First-principles data

Within r²SCAN, Pb₂CdSnTe₄ (R3m) is found to have a lattice constant a of 4.518 Å, a lattice constant c of 44.05 Å, a density of 7.395 g/cm³, a mean distance to the nearest neighbour of 3.163 Å, a shortest distance from Pb to its first shell of neighbours of 3.231 Å and a longest distance from Pb to its first shell of neighbours of 3.272 Å.
Within r²SCAN, AgCuSc2Se4 (I-42m) (-0.75% uniaxial strain along [001]) is found to have a lattice constant a of 6.029 Å, a lattice constant c of 11.32 Å, a density of 4.658 g/cm³, a mean distance to the nearest neighbour of 2.495 Å, a shortest distance from Sc to its first shell of neighbours of 2.577 Å and a longest distance from Sc to its first shell of neighbours of 2.577 Å.
Within r²SCAN, manganese metal (Fm-3m) is found to have a lattice constant a of 3.472 Å, a density of 8.720 g/cm³, a mean distance to the nearest neighbour of 2.455 Å and a mean distance from Mn to its 12 nearest neighbours of 2.455 Å. As measured, Mn (α, I-43m) has a density of 7.43 g/cm³ (298 K).
Within r²SCAN, zinc telluride is found to have a lattice constant a of 6.112 Å, a density of 5.613 g/cm³, a mean distance to the nearest neighbour of 2.647 Å, a shortest distance from Te to its first shell of neighbours of 2.647 Å and a longest distance from Te to its first shell of neighbours of 2.647 Å. In experiments on it, a = 6.1 Å (cubic) and the density is 5.7 g/cm³ (300 K).
Within HSE, CsPSSe2 (Immm) (-1.6% uniaxial strain along [100]) is found to have a lattice constant a of 7.415 Å, a lattice constant b of 9.661 Å, a lattice constant c of 9.905 Å, a density of 3.313 g/cm³, a mean distance to the nearest neighbour of 2.462 Å and a shortest distance from S to its first shell of neighbours of 2.142 Å.
scheelite-type calcium molybdenum oxide (+2% [001] uniaxial strain) was studied in r²SCAN, where its lattice constant a equals 5.203 Å, its lattice constant c equals 11.61 Å, its density equals 4.227 g/cm³, its mean distance to the nearest neighbour equals 1.890 Å, its shortest distance from O to its first shell of neighbours equals 1.776 Å and its longest distance from O to its first shell of neighbours equals 1.776 Å. When unstrained CaMoO4 (scheelite, tetragonal, I41/a) is measured, a = 5.227, c = 11.449 Å (powder XRD). When unstrained CaMoO4 (tetragonal, I41/a) is measured, the density is 4.35 g/cm³ (298 K).
GeSiCSn (Cc) (at a pressure of 5 GPa) was studied in r²SCAN, where its lattice constant a equals 7.400 Å, its lattice constant b equals 7.402 Å, its lattice constant c equals 6.089 Å, its density equals 5.612 g/cm³ and its mean distance to the nearest neighbour equals 2.092 Å.
Within HSE, HgTlAlSeTe₃ (P1) is found to have a lattice constant a of 6.107 Å, a lattice constant b of 6.130 Å, a lattice constant c of 7.496 Å, a density of 6.420 g/cm³ and a mean distance to the nearest neighbour of 2.595 Å.
Within r²SCAN, Sc₄PdNi₂Cu (R-3m) is found to have a lattice constant a of 4.535 Å, a lattice constant c of 22.24 Å, a density of 5.875 g/cm³, a mean distance to the nearest neighbour of 2.761 Å, a shortest distance from Cu to its first shell of neighbours of 2.748 Å and a longest distance from Cu to its first shell of neighbours of 2.768 Å.
Within r²SCAN, Bi₃O₄I (P4/mmm) is found to have a lattice constant a of 3.979 Å, a lattice constant c of 9.757 Å, a density of 8.792 g/cm³ and a mean distance to the nearest neighbour of 2.457 Å.
Within r²SCAN, RbK₂H₂F (I4/mmm) is found to have a lattice constant a of 3.989 Å, a lattice constant c of 16.88 Å, a density of 2.284 g/cm³, a mean distance to the nearest neighbour of 2.789 Å, a shortest distance from K to its first shell of neighbours of 2.767 Å and a longest distance from K to its first shell of neighbours of 2.823 Å.
Within r²SCAN, IrSbP (P21/c) (+1.5% biaxial strain in the (001) plane) is found to have a lattice constant a of 6.339 Å, a lattice constant b of 6.285 Å, a lattice constant c of 6.242 Å, a density of 10.01 g/cm³, a mean distance to the nearest neighbour of 2.439 Å and a shortest distance from P to its first shell of neighbours of 2.367 Å.
Within r²SCAN, ZnSnAsSb (R3m) is found to have a lattice constant a of 4.283 Å, a lattice constant c of 21.38 Å, a density of 5.584 g/cm³ and a mean distance to the nearest neighbour of 2.601 Å.
Within r²SCAN, ruthenium diboride (Pmmn) (-1% biaxial strain parallel to (100)) is found to have a lattice constant a of 2.890 Å, a lattice constant b of 4.596 Å, a lattice constant c of 3.998 Å, a density of 7.672 g/cm³, a mean distance to the nearest neighbour of 1.927 Å and a shortest distance from B to its first shell of neighbours of 1.819 Å. Experimentally, RuB2 (Pmmn) has a = 2.866 Å (powder XRD, on the paper's own axes). Experimentally, unstrained RuB2 (Pmmn) has a density of 7.567 g/cm³ (X-ray).
Na₂Li₂SnO₄ (C2/m) (-1.5% [100] uniaxial strain) was studied in r²SCAN, where its lattice constant a equals 10.77 Å, its lattice constant b equals 3.192 Å, its lattice constant c equals 7.736 Å, its density equals 3.843 g/cm³, its mean distance to the nearest neighbour equals 2.035 Å and its shortest distance from Sn to its first shell of neighbours equals 2.047 Å.
TiMo₂Se₆ (P3m1) (-1.5% biaxial strain parallel to (0001)) was studied in r2SCAN+D3(BJ), where its lattice constant a equals 3.308 Å, its lattice constant c equals 19.38 Å, its density equals 6.452 g/cm³, its mean distance to the nearest neighbour equals 2.523 Å, its shortest distance from Mo to its first shell of neighbours equals 2.524 Å and its longest distance from Mo to its first shell of neighbours equals 2.526 Å.
Cu3AsTe4 (P-43m) (at 0.5 GPa) was studied in r²SCAN, where its lattice constant a equals 5.947 Å, its density equals 6.125 g/cm³, its mean distance to the nearest neighbour equals 2.556 Å and its mean distance from the Te site to its 4 nearest neighbours equals 2.578 Å.
Within r²SCAN, NaAlSe₂ (I-42d) is found to have a lattice constant a of 6.598 Å, a lattice constant c of 9.617 Å, a density of 3.298 g/cm³, a mean distance to the nearest neighbour of 2.517 Å and a mean distance from Al to its 4 nearest neighbours of 2.390 Å.
Within HSE, SrZnOTe (Cmc2₁) is found to have a lattice constant a of 4.267 Å, a lattice constant b of 13.94 Å, a lattice constant c of 6.420 Å, a density of 5.159 g/cm³, a mean distance to the nearest neighbour of 2.272 Å and a mean distance from Zn to its 2 nearest neighbours of 1.972 Å.
Within GGA-PBEsol, tetragonal YC2 (I4/mmm) is found to have a lattice constant a of 3.624 Å, a lattice constant c of 6.150 Å, a density of 4.644 g/cm³ and a mean distance to the nearest neighbour of 1.675 Å. In experiments on it, a = 3.661, c = 6.173 Å (CaC2 type) and the density is 4.53 g/cm³ (tetragonal).
barium monotelluride (Pm-3m) (at a pressure of 3 GPa) was studied in r²SCAN, where its lattice constant a equals 4.138 Å, its density equals 6.210 g/cm³, its mean distance to the nearest neighbour equals 3.583 Å, its shortest distance from Te to its first shell of neighbours equals 3.583 Å, its longest distance from Te to its first shell of neighbours equals 3.583 Å and its change in volume equals -7.172 %. Experiment gives BaTe (Fm-3m) at ambient pressure a density of 5.13 g/cm³ (298 K).
Ba₄SeS₂Te (Pmmm) (+1.5% [001] uniaxial strain) was studied in r²SCAN, where its lattice constant a equals 4.663 Å, its lattice constant b equals 6.666 Å, its lattice constant c equals 9.560 Å, its density equals 4.582 g/cm³, its mean distance to the nearest neighbour equals 3.295 Å and its shortest distance from S to its first shell of neighbours equals 3.310 Å.
Within rVV10, Ti2Sn3S7Se3 (P3m1) (-1.5% uniaxial strain along [11-20]) is found to have a lattice constant a of 3.675 Å, a lattice constant c of 29.68 Å, a density of 4.409 g/cm³, a longest distance from S to its first shell of neighbours of 2.616 Å and a mean transverse strain of 0.427 %.
Within r²SCAN, CaMgIn (P4/nmm) (at 2 GPa) is found to have a lattice constant a of 4.411 Å, a lattice constant c of 8.185 Å, a density of 3.737 g/cm³, a mean distance to the nearest neighbour of 3.068 Å, a shortest distance from Ca to its first shell of neighbours of 3.232 Å and a longest distance from Ca to its first shell of neighbours of 3.977 Å.
Li₂Cd₂PSb (R3m) was studied in GGA-PBEsol, where its lattice constant a equals 4.480 Å, its lattice constant c equals 21.95 Å, its density equals 5.111 g/cm³ and its mean distance to the nearest neighbour equals 2.663 Å.
Within r²SCAN, CdI2-type palladium ditelluride is found to have a lattice constant a of 4.074 Å, a lattice constant c of 5.220 Å, a density of 8.002 g/cm³, a mean distance to the nearest neighbour of 2.720 Å and a mean distance from Te to its 3 nearest neighbours of 2.720 Å. In experiments on it, a = 4.037, c = 5.126 Å (Cd(OH)2 type, 293 K, X-ray powder diffraction) and the density is 8.3 g/cm³ (Cd(OH)2 (C6) type, single crystal, X-ray density).
brookite TiO2 (Pbca) (-0.8% uniaxial strain along [001]) was studied in r²SCAN, where its lattice constant a equals 5.147 Å, its lattice constant b equals 9.216 Å, its lattice constant c equals 5.410 Å, its density equals 4.135 g/cm³, its mean distance to the nearest neighbour equals 1.879 Å and its shortest distance from O to its first shell of neighbours equals 1.858 Å. As measured, TiO2 (Pbca) has a = 5.145, b = 9.184, c = 5.447 Å (diffraction, on the paper's own axes). As measured, unstrained TiO2 (brookite, Pbca) has a density of 4 g/cm³ (arkansite variety, rounded value).
Within r2SCAN+D3(BJ), SbN9 (R-3) (at 4 GPa) is found to have a lattice constant a of 6.935 Å, a lattice constant c of 17.95 Å, a density of 3.303 g/cm³, a mean distance to the nearest neighbour of 1.260 Å, a shortest distance from Sb to its first shell of neighbours of 2.170 Å and a longest distance from Sb to its first shell of neighbours of 2.170 Å.
wurtzite aluminium arsenide (P6₃mc) (+1.2% [0001] uniaxial strain) was studied in r²SCAN, where its lattice constant a equals 3.996 Å, its lattice constant c equals 6.666 Å, its density equals 3.671 g/cm³, its mean distance to the nearest neighbour equals 2.459 Å, its shortest distance from As to its first shell of neighbours equals 2.459 Å and its longest distance from As to its first shell of neighbours equals 2.483 Å. As measured, unstrained AlAs (F-43m) has a density of 3.7 g/cm³.
Within r²SCAN, zinc blende magnesium telluride (-1% biaxial strain parallel to (111)) is found to have a lattice constant a of 6.436 Å, a density of 3.786 g/cm³, a mean distance to the nearest neighbour of 2.784 Å, a shortest distance from Te to its first shell of neighbours of 2.784 Å, a longest distance from Te to its first shell of neighbours of 2.794 Å and a strain normal to the (111) plane of 0.755 %. In experiments on unstrained MgTe (wurtzite, P63mc), the density is 3.85 g/cm³. In experiments on unstrained MgTe (zincblende, F-43m), a = 6.42 Å.
Within HSE, Pb₂AlTaO₆ (Fm-3m) (at a pressure of 1.5 GPa) is found to have a lattice constant a of 7.818 Å, a density of 9.986 g/cm³, a mean distance to the nearest neighbour of 2.098 Å, a shortest distance from Pb to its first shell of neighbours of 2.764 Å, a longest distance from Pb to its first shell of neighbours of 2.764 Å and a change in volume of -0.769 %.
Within r2SCAN+D3(BJ), SiSe₂F₅ (C2/m) is found to have a lattice constant a of 13.64 Å, a lattice constant b of 3.516 Å, a lattice constant c of 5.240 Å, a density of 3.728 g/cm³, a mean distance to the nearest neighbour of 1.842 Å and a β of the conventional cell of 95.02 °.